N12 gives CGaZr2 (R-3m) a formation energy from the elements of -0.80 eV per atom.
DD-PBE0 predicts that ordered Sc0.5Al0.5N (P3m1) (-2.25% [11-20] uniaxial strain, lateral dimensions fixed) has a calculated minimum vertical band gap of 4.461 eV.
PET-MAD-S 1.6 (machine-learned potential) predicts that O4SnTi (I4_1/amd) (remark: without LO-TO splitting) has a top zone-centre optical mode of 899 cm^-1.
GGA-PBEsol gives RhGe2 (Pnnm) a formation energy from the elements of -0.35 eV per atom.
MVS predicts that CaAl2O4 (P6322) (remark: doubtful) has a hole conductivity effective mass (directional harmonic mean) of 2.062 mₑ.
r2SCAN+D4 gives CuO (P4_2/mmc) an average volume per atom of 10.6 Å3/atom. Experiment gives CuO (C2/c) a volume of 10.13 Å³/atom (diffraction).
r2SCAN meta-GGA gives ordered CuS0.25Se0.25Te0.5 (P3m1) a calculated E_gap of 0.00 eV.
rev-vdW-DF2 predicts that B2Ta (Pmmn) has a lowest optical-branch frequency at the BZ center (negative for an imaginary mode) of 139.9 cm^-1.
DFT-LDA gives ordered Zn0.6Hg0.4Te (R3m) (remark: doubtful: the gap is so narrow that the bands may be inverted) an electron effective mass of 0.03 mₑ.
r2SCAN meta-GGA predicts that ordered In0.75Al0.25As0.25Sb0.75 (Cm) has an average distance d_avg from In to the 4 nearest atoms of 2.782 Å.
SCAN predicts that Mg2N4TaTi (P2/m) has a DOS near E_F (about ±0.2 eV) of 0.240 states/eV per atom.
DFT-LDA gives IrCoNi2Si2 (P4mm) a formation energy from the elements of -0.51 eV per atom.
r2SCAN meta-GGA predicts that Ca4PSn (P4/mmm) has a basal-plane resistivity due to electron-phonon scattering at 300 K of 51.33 μΩ-cm, a c-axis resistivity due to electron-phonon scattering at 300 K of 34.79 μΩ-cm, an electron-phonon coupling constant λ of 0.217 and an electronic MFP λ_e (T = 300 K) of 8.765 nm.
HSE06 hybrid DFT predicts that AlAu (P-6m2) (SL with (m, n) = (1, 1)) has a DOS near E_F (about ±0.4 eV) of 0.279 states/eV per atom.
optPBE-vdW predicts that Cl3Si (R-3) (at 8 GPa) has an average volume per atom of 21.4 Å3/atom.
GGA-PBEsol gives L12 TiNi3 (Pm-3m) a lowest optical-branch frequency at the BZ center (negative for an imaginary mode) of 206.2 cm^-1.
MVS predicts that MgSiO3 (R3c) has a hole conductivity effective mass (directional harmonic mean) of 1.804 mₑ.
r2SCAN meta-GGA predicts that ordered Ga1.75Al0.25NP (P3m1) has a formation energy from the elements of -0.39 eV per atom.
HSE06 hybrid DFT gives AuHf (P4/mmm) a DOS near E_F (about ±0.2 eV) of 0.776 states/eV per atom and a mean Fermi speed of 6.449 10⁵ m/s.
GGA-PBEsol predicts that ordered In0.5Al1.5NAs (P3m1) ((11-20)-plane biaxial strain: -0.5%) (remark: doubtful) has an electron-phonon resistivity at 300 K of 60.6 μΩ-cm.
GGA-PBEsol predicts that AgLa2Rh2 (P2/m) (+2.4% biaxial strain in (001), no Poisson relaxation) (remark: doubtful: it relaxed to a cell whose proportions differ from the given one's by over 8%) has a lowest optical-branch frequency at the BZ center (negative for an imaginary mode) of 43.24 cm^-1.
HSE12+SOC predicts that ordered Zr0.5Ti0.5Ta5 (C2/m) (remark: doubtful: it includes the strain energy of another functional's geometry) has an alloy formation enthalpy from the Cmmm parent compounds TiTa5 and ZrTa5 of 5.978 meV per atom.
rMS-RPBEl predicts that GaOS2Sb (P4/nmm) has a DOS near E_F (about ±0.2 eV) of 0.162 states/eV per atom.
SevenNet-0 (machine-learned potential) predicts that FeNi10Pt (C2/m) has a lowest optical-branch frequency at the BZ center (negative for an imaginary mode) of 91.21 cm^-1.
HSE06 hybrid DFT gives Ag2Cs2HfSe4 (C222) a cell parameter a of 6.389 Å, a lattice parameter b of 14.58 Å, a lattice constant c of 6.363 Å, a ρ of 5.469 g cm⁻³, a ⟨d_NN⟩ of 2.837 Å and an average distance d_avg from Se to the 3 nearest atoms of 2.650 Å.
GGA-PBEsol gives Ni2Sn3 (P-3m1) a product of resistivity and electron mean free path in the ab plane of 9.924 10⁻¹⁶ Ω m², an out-of-plane (c-axis) ρλ product of 8.178 10⁻¹⁶ Ω m², an isotropic Poisson ratio (VRH) of 0.407, a polycrystalline P-wave velocity of 3.740 km s⁻¹, a speed of sound (shear waves, polycrystal) of 1.483 km s⁻¹ and a Debye characteristic temperature from elastic data of 189.1 K.
GGA-PBEsol gives Mg2ZrO4 (C2/m) (remark: without LO-TO splitting) a top zone-centre optical mode of 709 cm^-1.
WC gives orthorhombic B2Ru (under +2.25% shear between [001] and [100]) a DOS near E_F (about ±0.2 eV) of 0.210 states/eV per atom.
r2SCAN+D3(BJ) predicts that AlGa2Te3 (C2/m) (-1.2% uniaxial strain parallel to [010]) has an average volume per atom of 30.7 Å3/atom.
PET-MAD-S 1.6 (machine-learned potential) gives Sc2Te (P6_3/mmc) a Hill shear modulus of 31.66 GPa, an E_VRH of 80.16 GPa, an elastic tensor component C11 of 85.03 GPa, an elastic tensor component C12 of 30.41 GPa, an elastic tensor component C13 of 44.05 GPa and an elastic tensor component C33 of 120.5 GPa.
SCAN gives BeCd3S4 (I-42m) (remark: doubtful: it includes the strain energy of another functional's geometry) a formation energy from the elements of -0.90 eV per atom.
r2SCAN meta-GGA gives NbNiSn (F-43m) (at 3 GPa) a cell parameter a of 5.937 Å, a ρ of 8.581 g cm⁻³, a ⟨d_NN⟩ of 2.571 Å, a shortest Sn nearest-neighbour distance of 2.571 Å, a longest Sn–X distance (X = first-shell neighbor) of 2.571 Å and a dilatation ΔV/V of -1.844 %.